Computed values

r²SCAN predicts that LiSc3Pu3S8 in R-3m has a V/N of 20.9 A^3/atom.
r²SCAN gives Y2Pd4GaAl3 in P-4m2 a V/N of 18.4 A^3/atom.
r2SCAN+rVV10 gives C₁₂H₁₂O₃SeW in P1̄, #2 a V/N of 10.7 A^3/atom.
r²SCAN predicts that Ac₄RhIr₂ in C2/m, #12 has a V/N of 31.7 A^3/atom.
r²SCAN predicts that K2Mg2PoO6 in C2/m has a V/N of 14.5 A^3/atom.
r²SCAN predicts that Zr4MoCu3 in P4/mmm has a V/N of 17.7 A^3/atom.
r2SCAN+rVV10 gives Fr₂SnTe₂Se in C2/m, #12 a V/N of 45.8 A^3/atom.
r²SCAN gives CaPtTeO₆ in P312, #149 a V/N of 13.1 A^3/atom.
r2SCAN+U+rVV10 predicts that V3OF11 in P21 has a V/N of 12.1 A^3/atom.
r²SCAN predicts that TiCo2Cu in Fm-3m has a V/N of 12.1 A^3/atom.
r²SCAN gives Zr3In3Al2 in P-62m a V/N of 21.0 A^3/atom.
r²SCAN predicts that Y3Cu2In4 in C2/m has a V/N of 22.9 A^3/atom.
r²SCAN predicts that SrRuRhSb₂ in I4̄m2, #119 has a V/N of 22.8 A^3/atom.
r²SCAN predicts that Ni₅Rh₂Pt₂ in C2/m, #12 has a V/N of 12.5 A^3/atom.
In experiments on LaZn3As3 (Pnma), the volume is 21.41 Å³/atom (296 K, diffraction). r²SCAN gives LaZn₃As₃ in R3̄, #148 a V/N of 22.7 A^3/atom.
r2SCAN+U+rVV10 gives Cs₃TlMn₂Cl₈ in P3̄m1, #164 a V/N of 34.1 A^3/atom.
r²SCAN gives Ca₂Au₂Al in C2/c, #15 a V/N of 23.3 A^3/atom.
r²SCAN predicts that Mn₂NiCuN in P4/mmm, #123 has a V/N of 11.4 A^3/atom.
r²SCAN gives RhNpRuO₆ in P3̄1c, #163 a V/N of 11.4 A^3/atom.
r2SCAN+rVV10 gives K2NpSbTe4 in P2/m a V/N of 36.0 A^3/atom.
Experimentally, Sr2Pb3 (P4/mbm) has a volume of 34.18 Å³/atom (293 K, diffraction). r²SCAN gives Sr₂Pb₃ in P4/mbm, #127 a V/N of 34.9 A^3/atom.
r²SCAN gives La₂CuGa₃ in P6̄m2, #187 a V/N of 23.3 A^3/atom.
r²SCAN gives La₂CrN₃ in Immm, #71 a V/N of 15.3 A^3/atom.
r²SCAN gives Sc3ZrC2Sb2 in P3m1 a V/N of 18.0 A^3/atom.